Computed values

| Compound | Space group | Case | Method | Remark | Result | experiment |
|---|---|---|---|---|---|---|
| K2VGe3O9 | P6_3/m | - | PBE+U | - | a-axis lattice constant 7.004 angstrom; length of lattice vector c 10.43 angstrom | - |
| MgCd2Se3 | Immm | - | r²SCAN | - | calculated min. direct gap 0.582 eV | - |
| CsRbAg2F6 | P4/mmm | P4/mmm ordered phase, 67% dissimilar pairs | r²SCAN | doubtful: the cells may differ in a second way, such as a distortion that only some of them made, so their differences needn't come from the stated change | mean atomic volume 16.8 A^3/atom | - |
| Ti4S4Te3Se | - | 2D slab, +4.8% equibiaxial in-plane strain | PET-OMAD-S (machine-learned potential) | - | strain energy E_s 34.49 meV atom⁻¹; mean in-plane stress (σ_xx + σ_yy)/2 (negative in compression) 3.009 N/m | - |
| NaAg3I4 | P-43m | -0.75% biaxial strain in the (001) plane | PBEsol | - | calculated E_g 1.68 eV | - |
| Co3Ge2Se2 | R-3m | -2.4% strain applied along the [0001] axis | PBEsol | - | mean atomic volume 14.1 A^3/atom | - |
| Ge3N4 | I-43d | +0.75% biaxial strain parallel to (111) | PBE | - | hole effective mass (harmonic mean over directions) 1.494 m_e | - |
| HgZnSe2 | P3m1 | +0.5% biaxial strain parallel to (0001) | PET-OMAD-S (machine-learned potential) | - | mean atomic volume 25.6 A^3/atom | - |
| WC | P6_3mc | - | PBEsol | - | DOS within ~0.2 eV of E_F 0.233 states/eV per atom | - |
| Ti3Nb2N5 | R-3m | at the lattice parameters of Hf3Nb2N5 | rev-vdW-DF2 | - | DOS within ~0.2 eV of E_F 0.482 states/eV per atom | - |
| BaZn4Si3 | P4/mmm | - | PBE | - | formation energy from the elements -0.17 eV per atom | - |
| Ir8GeSi7 | Cm | - | MACE-MPA-0 (machine-learned potential) | - | bulk modulus 193 GPa | - |
| HgTe | F-43m | +1.6% uniaxial strain along [001] | Stillinger-Weber (force field) | - | mean atomic volume 33.8 A^3/atom | unstrained HgTe (F-43m): volume = 33.85 Å³/atom (diffraction) |
| Ta2Si4C5 | R-3m | at 4.5 gigapascals | rVV10 | - | a-axis lattice constant 3.077 angstrom; length of lattice vector c 45.34 angstrom; density ρ 7.161 g cm⁻³; average nearest-neighbor distance 1.958 angstrom; shortest Si–X distance (X in the first shell) 1.851 angstrom; longest Si–neighbour distance in the first coordination sphere 1.930 angstrom | - |
| LiCu2P2 | I4/mmm | +2.4% uniaxial strain along [001], other dimensions held | PBE | - | average nearest-neighbor distance 2.414 angstrom; shortest Cu–X distance (X in the first shell) 2.368 angstrom; longest Cu–neighbour distance in the first coordination sphere 2.368 angstrom | - |
| CdHgSSe | P3m1 | +0.8% strain applied along the [0001] axis | MACE-MPA-0 (machine-learned potential) | without LO-TO splitting | maximum zone-center phonon frequency (no LO-TO splitting) 234 cm⁻¹ | - |
| Ir3Ge7-type Mo3Sb7 | - | +1.5% strain applied along the [111] axis | TPSS | - | DOS within ~0.4 eV of E_F 0.834 states/eV per atom | - |
| Nb3Si3C4Ge2 | P3m1 | at 20 GPa | PBE | - | calculated E_g 0.00 eV | - |
| Ge2SiN4 | I-42d | -1.5% strain applied along the [100] axis | PBE | - | calculated E_g 2.43 eV | - |
| Y2InN3 | P-3m1 | at the lattice parameters of Sc2InN3 | PBEsol | - | bulk modulus 330 GPa | - |
| AlCl3 | - | 2D slab, +2% equibiaxial in-plane strain | PBE | - | calculated E_g 5.36 eV | - |
| ZrTi3Si4 | Pm | - | PBE | - | DOS within ~0.2 eV of E_F 0.315 states/eV per atom | - |
| SiAl2 | P6_222 | - | RPBE | - | formation energy from the elements 0.16 eV per atom | - |
| MgScGaO4 | R3m | +1.5% biaxial strain in the (0001) plane | r²SCAN | - | perpendicular strain ε_⊥ along the (0001) normal -1.389 % | - |
| SnGeO4 | Pnc2 | +3% biaxial strain parallel to (001) | PBEsol | - | strain energy E_s 20.38 meV atom⁻¹; mean in-plane normal stress in the tension-positive convention 10.38 GPa | - |
| MoSeTe | P-6m2 | strained +4.5% in shear between [11-20] and [0001] | rVV10 | without LO-TO splitting | maximum zone-center phonon frequency (no LO-TO splitting) 316 cm⁻¹ | - |
| PbNbAsO6 | P312 | - | MACE-MPA-0 (machine-learned potential) | - | Hill-averaged shear modulus G_H 38.33 GPa; Young's modulus E in the Hill approximation 101.2 GPa; second-order elastic constant C11 200.2 GPa; second-order elastic constant C12 105.1 GPa; second-order elastic constant C13 48.01 GPa; second-order elastic constant C33 109.1 GPa | - |
| B2 NiMn | Pm-3m | -1% biaxial strain in the (001) plane | MEAM (force field) | - | lowest zone-center optical phonon frequency (negative if imaginary) 279.6 cm⁻¹ | - |
| WMoSe3Te | - | 2D slab, uniaxially strained in-plane by +1.5%, normal to a shortest lattice vector | r²SCAN | doubtful | electron affinity (EA) 4.16 eV | - |
| Na2Co3P2Cl2 | C2/c | - | PET-OMat-S (machine-learned potential) | - | lowest zone-center optical phonon frequency (negative if imaginary) 23.85 cm⁻¹ | - |
| cubic LaAlO3 | - | (001)-plane biaxial strain: +2.25%, cell clamped out of plane | LDA | - | lowest zone-center optical phonon frequency (negative if imaginary) 120.2 cm⁻¹ | - |
| SrBiNO2 | I4/mcm | - | r²SCAN | doubtful | DOS within ~0.4 eV of E_F 0.302 states/eV per atom | - |